With HSE06, we obtain for a neutral Cu interstitial in Ge5Si2C [Cmm2] (32-atom cell) a near-Fermi-level density of states (DOS, window half-width ≈ 0.4 eV) of 0.096 states/eV per atom.
Calculations on a neutral Sn vacancy (site 3 of 4) in Si5GeSn4 [Imm2] (30-atom cell, from the pure elements) with optPBE-vdW (remark: doubtful: it includes the strain energy of another functional's geometry) yield an E_f of 2.41 eV.
With PBEsol, we obtain for the (100) facet of SrLa₂S₂F₄ [I4/mmm, #139] (4.0 Å thick film) an ionization potential (IP) of 5.56 eV.
With LDA, we obtain for ZrSn₃S₅Te₃ [P3m1, #156] a near-Fermi-level density of states (DOS, window half-width ≈ 0.4 eV) of 0.278 states/eV per atom.
Calculations on the (001) surface of GeSi2O6 [C2/c] (9.0 Å film) with HSE06 yield a surface formation energy of 1.93 J/m^2.
Calculations on the (001) facet of Co₂PtNi₈ [C2/m, #12] (5.4 Å thick film) with BEEF-vdW (remark: doubtful: it includes the strain energy of another functional's geometry) yield a surface formation energy of 2.44 J/m^2.
Calculations on Nb substituting for Hf (site 2 of 4) in Hf4S5Se3 [P3m1] (1 in 12) with HSE06+D3(BJ) (remark: doubtful: the k-mesh, or the interpolation on it, may be too coarse) yield a computed largest gap near EF of 0.394 eV, a net spin magnetisation per cell of 0.500 Bohr magnetons and a maximum site-projected spin moment of 0.362 Bohr magnetons.
Calculations on a (110) film of MgInSnBi (about 7 Å thick (on the ordered crystal's own axes), with Tl for the outermost In) with PBEsol (remark: doubtful) yield a near-Fermi-level density of states (DOS, window half-width ≈ 0.2 eV) of 0.518 states/eV per atom.
With BEEF-vdW, we obtain for the (010) facet of Ca₃Pd₂Sn₃ [C2/m, #12] (11.5 Å thick film) a near-Fermi-level density of states (DOS, window half-width ≈ 0.2 eV) of 0.578 states/eV per atom.
Calculations on the (100) surface of Rb4IrO4 [I4/m] (8.2 Å film) with r2SCAN+D3(BJ)-ATM (remark: not the ground state) yield a computed bandgap energy of 0.34 eV.
Calculations on manganese at the copper position (MnCu) (5-fold site) in Sr₂MgCu₃As₄ [C222, #21] (1/9 substitution) with r2SCAN (remark: doubtful) yield a spin polarization near the Fermi level of -7.20 %.
With LDA, we obtain for GeSe [C2/m, #12] an average volume per atom of 22.0 Å^3/atom. When GeSe (Pnma) is measured, the volume is 22.57 Å³/atom (diffraction).